## AlInN2 [P-4m2], +3% uniaxial strain along [100]
optB88-vdW results
strain energy per atom: 7.568 meV atom⁻¹
tension-positive uniaxial stress: 6.050 GPa

## ruthenium dioxide [P42/mnm], biaxially strained by -1.5% in the (001) plane
r2SCAN+SOC results
average DOS within approximately ±0.2 eV of the Fermi level: 0.481 states/eV per atom
strain energy per atom: 6.621 meV atom⁻¹
half-trace of the in-plane stress tensor (compression negative): -7.064 GPa

## TeO2 [Fdd2], +2% uniaxial strain along [010]
PET-MAD-S 1.6 (machine-learned potential) results
mean atomic volume: 15.9 Å³ per atom
measured: unstrained TeO2 (P41212): volume 14.70 Å³/atom (diffraction)

## intermetallic Pd7Cd [Fm-3m], uniaxial strain ε = +1.2% along [110]
MACE-MPA-0 (machine-learned potential) results
wavenumber of the lowest-lying optical phonon at the Brillouin zone centre (negative if imaginary): 82.93 cm^-1

## Al2As4Ga3P [R3m], -2.4% axial strain along [11-20] at fixed cross-section
DFT (PBEsol) results
wavenumber of the lowest-lying optical phonon at the Brillouin zone centre (negative if imaginary): 44.49 cm^-1

## Al3AsIn2P4 [Imm2]
DFT (PBEsol) results
orientationally averaged effective hole mass (harmonic average): 0.390 m_e
polycrystalline shear modulus in the Voigt-Reuss-Hill approximation: 38.57 GPa
Young's modulus E in the Hill approximation: 98.90 GPa
Poisson's ratio (Voigt–Reuss–Hill average): 0.282
Vickers hardness predicted by an empirical model: 5.824 GPa
longitudinal acoustic velocity (polycrystalline average): 5.841 km s⁻¹

## C4MoSi2Ti [P3m1]
DFT (PBEsol) results
elastic stiffness coefficient c33: 356.0 GPa
elastic stiffness coefficient c44: 56.63 GPa
Poisson's ratio (Voigt–Reuss–Hill average): 0.324
longitudinal acoustic velocity (polycrystalline average): 8.389 km s⁻¹
transverse sound velocity v_t of the polycrystalline aggregate: 4.277 km s⁻¹
Θ_D (elastic): 631.1 K

## Ge2P3SbZn2 [C2], uniaxial strain ε = -2.4% along [010]
DFT (PBEsol) results
theoretical smallest direct gap: 0.592 eV